Calculated properties

C₆F₈O₄ [P1̄], P = 3 GPa by rVV10 → cell volume per atom 10.3 Å³ per atom
Cd₂SnS₃ [Immm] by PET-OMAD-S (machine-learned potential) → B_0 73 GPa
C9H14Br6N2O4 [P21], on the lattice of C9H14Cl6N2O4 by Hartree-Fock → calculated min. direct gap 11.63 eV
CsGeO6Cl [P312] by vdW-DF3-opt2 → calculated electronic band gap 1.68 eV
nickel disulfide (NiS₂) [P6₃mc], ε_[112̄0] = -1.2%, uniaxial by r2SCAN-L → average DOS within approximately ±0.2 eV of the Fermi level 0.323 states/eV per atom
Sc5TiRu8In2 [P2/m] by r2SCAN meta-GGA → Debye temperature Θ_D from the average sound velocity 388.6 K
Hf4ZrSe8Te2 [P3m1] by DFT-LDA → average DOS within approximately ±0.4 eV of the Fermi level 0.198 states/eV per atom
SrCaIr₃Rh [R3̄m] by SG4 → cell volume per atom 18.0 Å³ per atom
Al₄N₂PAs [R3m], +2.4% (112̄0) biaxial strain by r2SCAN meta-GGA → a-axis lattice constant 3.537 Å, lattice constant c 36.05 Å, ρ_calc 3.145 g/cm3, average nearest-neighbour interatomic distance 2.050 Å, shortest N–neighbor distance in the first coordination shell 1.909 Å, longest N–X distance (X = first-shell neighbor) 2.168 Å
C₆H₈S₄ [P1], P = 4 GPa by rev-vdW-DF2 → electron effective mass 2.63 m_0
CrRu₃ [Pmmn] by MACE-MPA-0 (machine-learned potential) → enthalpy of formation 0.01 eV atom⁻¹
Ti2Zr2S7Se [P3m1] by PET-OMat-S+D3(BJ) (machine-learned potential) → enthalpy of formation -1.47 eV atom⁻¹
kesterite Cu2ZnGeS4 [I-4], -3% uniaxial strain along [110] by PET-OMat-S (machine-learned potential) → cell volume per atom 18.8 Å³ per atom
Ta2WS4Te2 [P3m1] by HSE06+D3(BJ) → calculated electronic band gap 0.00 eV
Zn₄SnTe₅ [Imm2] by r2SCAN meta-GGA (remark: doubtful) → directionally averaged hole effective mass (harmonic mean) 0.542 m_0
FeAlSi [C2/m] by r2SCAN meta-GGA → calculated electronic band gap 0.00 eV
Be2GeSiBi4 [I-4] by r2SCAN meta-GGA → enthalpy of formation 0.26 eV atom⁻¹
LuHfNO₂ [Imma] by B1WC → strong-absorption onset (α = 10 μm⁻¹) 3.879 eV, reflectance at 589 nm 18.15 %, refractive index at a wavelength of 589 nm 2.484, optical extinction coefficient at a wavelength of 589 nm 0.038, refractive index at a wavelength of 193 nm 2.536, optical extinction coefficient at a wavelength of 193 nm 1.561
C40 tantalum digermanide by r2SCAN meta-GGA → cell volume per atom 16.0 Å³ per atom; vs expt.: volume 15.79 Å³/atom (diffraction)
Y₃PdZn₂ [P4/mmm], ε_[001] = +2.4%, uniaxial by TM → average DOS within approximately ±0.2 eV of the Fermi level 0.738 states/eV per atom
MgScAg₂ [P4/mmm] by DFT (PBEsol) → B_0 78 GPa
Ta3MoCo2Cu2 [P4mm] by DFT-LDA → total magnetic moment per atom 0.13 μ_B/atom
L11 PtCu, -0.8% (101̄0) biaxial strain by EAM (force field) → cell volume per atom 12.7 Å³ per atom
CsSrSb [P6₃/mmc] by MACE-MPA-0 (machine-learned potential) → lowest ω_opt(Γ) (< 0 if imaginary) 20.09 cm-1
Ti3Pd2PtIn3 [P-62m] by r2SCAN+rVV10 → average DOS within approximately ±0.2 eV of the Fermi level 0.384 states/eV per atom, spin polarization near the Fermi level 28.35 %, largest atomic spin magnetic moment 0.605 μ_B
CaIr₂Sn₇ [I4/mmm] by DFT (PBEsol) → cell volume per atom 23.0 Å³ per atom
titanium orthosilicate (TiSiO₄) [Cmmm] by DFT (PBEsol) → directionally averaged hole effective mass (harmonic mean) 1.760 m_0, G_VRH 149.8 GPa, polycrystalline Young's modulus (Hill) 376.1 GPa, Poisson's ratio (Hill) 0.255, longitudinal wave velocity of the polycrystalline aggregate 10.35 km/s
TiCuB [P-3m1] by GAM → enthalpy of formation -0.46 eV atom⁻¹
TiCo2PtSi4 [Pm] by SevenNet-0 (machine-learned potential) → cell volume per atom 13.6 Å³ per atom
CsRbSn2O3 [R-3m], +1.2% shear strain between [1-100] and [0001] by HSE06 hybrid DFT → electron effective mass 0.34 m_0
beta-Mn2V2O7 [C2/m], -0.8% biaxial strain in the (001) plane by PET-OMat-S (machine-learned potential) (remark: without LO-TO splitting) → top zone-centre optical mode 853 cm-1
uranium arsenide (UAs) [Fm3̄m] by DFT-LDA → relative total energy (Pm3̄m phase taken as zero) -122.2 meV/atom, Poisson's ratio (Hill) 0.317